SnS (P63/mmc) was studied in vdW-DF2, where its mean atomic volume equals 28.9 Å3/atom. As measured, SnS (Pnma) has a volume of 24.19 Å³/atom (diffraction).
Within PBEsol, SnSi2O6 (C222, orthorhombic) (in the unit cell of GeSi2O6) is found to have a calculated bandgap energy of 3.32 eV.
Mg5In2 (C2/m) (+2% biaxial strain in the (100) plane) was studied in PBEsol, where its maximum first-shell bond length around magnesium equals 3.871 angstrom and its out-of-plane strain normal to (100) equals -1.813 %.
Within PBE0@PBE, ordered InGa0.5Al0.5S3 (R3, rhombohedral) is found to have a calculated E_g^dir of 2.801 eV.
NaBH4 (P42/nmc) (started as P42/nmc) was studied in PBEsol, where its ε_s equals 6.6.
ordered ZnS0.25Se0.25Te0.5 (R3m, rhombohedral) was studied in MACE-MPA-0 (machine-learned potential) (remark: without LO-TO splitting), where its highest-frequency Γ mode without LO–TO splitting equals 280 cm-1.
As3AlB2N6 (Amm2) was studied in r2SCAN (remark: doubtful: it includes the strain energy of another functional's geometry), where its ΔE_f equals 0.09 eV atom⁻¹.
Within PBE, HfGe2SiO8 (Imm2, orthorhombic) (under 4 GPa) is found to have an electron effective mass of 0.31 mₑ.
TaW3 intermetallic (Pm-3n, cubic) ((110) plane strained biaxially by -2%) was studied in PBEsol, where its mean density of states in a window of roughly ±0.2 eV centred on E_F equals 0.640 states/eV per atom, its E(ε) − E(0) equals 17.91 meV atom⁻¹ and its mean biaxial stress (tension positive) equals -8.879 GPa.
titanium molybdenum telluride (TiMoTe4) (P-6m2, hexagonal) was studied in LDA, where its mean density of states in a window of roughly ±0.2 eV centred on E_F equals 0.366 states/eV per atom.
magnesium copper oxide (Mg3Cu2O5) (I4/mmm, tetragonal) was studied in PBE (remark: without LO-TO splitting), where its highest-frequency Γ mode without LO–TO splitting equals 536 cm-1.
Within vdW-DF-C09, SnPtS3Se (P3m1, trigonal) ((0001) plane strained biaxially by -2.4%) is found to have a mean atomic volume of 20.7 Å3/atom.
Within PBEsol, GaAlNAs (R3m) (+1.5% biaxial strain in the (0001) plane, other dimensions held) is found to have a mean density of states in a window of roughly ±0.2 eV centred on E_F of 0.144 states/eV per atom, an E(ε) − E(0) of 4.667 meV atom⁻¹ and a mean biaxial stress (tension positive) of 2.932 GPa.
ordered In0.25Ga0.25Sc0.5N (R3m, rhombohedral) (+3% biaxial (0001) strain at constant perpendicular cell length) was studied in LAK, where its calculated E_g^dir equals 1.623 eV.
CaCr2SiO6 (C2, monoclinic) was studied in PBE+U, where its maximum spin magnetic moment on a single atom equals 2.990 μ_B.
Within PBEsol, scandium bismuth iron oxide (ScBiFe2O6) (R3, rhombohedral) is found to have a maximum spin magnetic moment on a single atom of 3.901 μ_B.
lithium niobium selenide (Li2NbSe2) (P-4m2, tetragonal) (+2.4% biaxial (001) strain at constant perpendicular cell length) was studied in r2SCAN, where its average nearest-neighbour interatomic distance equals 2.587 angstrom, its distance from lithium to the closest atom in its first coordination shell equals 2.624 angstrom and its maximum first-shell bond length around lithium equals 2.624 angstrom.
ordered Ge0.5Si0.5O2 (Cmmm, orthorhombic) was studied in HSE03, where its calculated bandgap energy equals 4.41 eV.
Within r2SCAN, zinc sulfide (ZnS) (P3m1, trigonal) is found to have a mean atomic volume of 19.6 Å3/atom. Experimentally, ZnS (4-layer polytype, P63mc) has a volume of 19.81 Å³/atom (diffraction).
Within PBEsol, ordered Sn0.4Ge0.2Si0.4 (R3m, rhombohedral) ((0001) plane strained biaxially by -2%) is found to have a lattice parameter a of 4.110 angstrom, a c of 51.94 angstrom, a crystal density of 4.803 g/cm3, an average nearest-neighbour interatomic distance of 2.504 angstrom, a distance from germanium to the closest atom in its first coordination shell of 2.380 angstrom and a maximum first-shell bond length around germanium of 2.652 angstrom.
GaIn3O6 (Pm) (+3% uniaxial strain along [100], other dimensions held) was studied in PBEsol, where its electron effective mass equals 0.14 mₑ.
ordered Hg0.25Zn0.75Se0.5Te0.5 (Pmm2, orthorhombic) ((001) plane strained biaxially by -1%) was studied in Stillinger-Weber (force field), where its mean atomic volume equals 26.6 Å3/atom.
Ag6SiMoO8 (R3, rhombohedral) ((10-10) plane strained biaxially by +2.25%) was studied in PBE, where its E(ε) − E(0) equals 2.504 meV atom⁻¹ and its mean biaxial stress (tension positive) equals 1.204 GPa.
TiSiC2 (R3m, rhombohedral) (in the unit cell of TaSiC2) was studied in PBEsol, where its calculated bandgap energy equals 1.16 eV.
Ga5AlP4As2 (P3m1, trigonal) was studied in PBE, where its ΔE_f equals -0.26 eV atom⁻¹.
hafnium tin oxide (Hf3SnO8) (Amm2, orthorhombic) ((001) plane strained biaxially by +1.2%) was studied in LDA, where its lattice parameter a equals 3.558 angstrom, its lattice parameter b equals 7.188 angstrom, its c equals 10.24 angstrom, its crystal density equals 9.919 g/cm3, its average nearest-neighbour interatomic distance equals 2.044 angstrom and its distance from tin to the closest atom in its first coordination shell equals 2.041 angstrom.
Within GFN1-xTB (tight binding), wurtzite BAs is found to have a VRH shear modulus G of 132.5 GPa, a polycrystalline Young's modulus (Hill) of 309.9 GPa, a c11 of 349.6 GPa, a c12 of 73.42 GPa, a c13 of 38.11 GPa and a c33 of 407.3 GPa. Experimentally, BAs (cubic, F-43m) has a shear modulus of 128 GPa and a Young's modulus of 388 GPa (single crystal).
Within PBE+D3(BJ), RbGeBr2I (P4/mmm) (remark: doubtful: the gap is so narrow that the bands may be inverted) is found to have a hole effective mass (harmonic mean over directions) of 0.036 mₑ.
B1 CdSe was studied in PBE, where its bulk modulus B equals 61 GPa. In experiments on CdSe (Fm-3m), the bulk modulus is 74 GPa (6-coordinate, high-pressure phase).
HgGaSSe (P-6m2, hexagonal) was studied in r²SCAN+D3(BJ), where its calculated bandgap energy equals 0.21 eV.
Within EAM (force field), Ni3Pd (P-6m2) is found to have a bulk modulus B of 141 GPa.
Within PET-MAD-S 1.6 (machine-learned potential), NaNO2 (Imm2) is found to have a mean atomic volume of 13.0 Å3/atom. As measured, it has a volume of 13.92 Å³/atom (diffraction).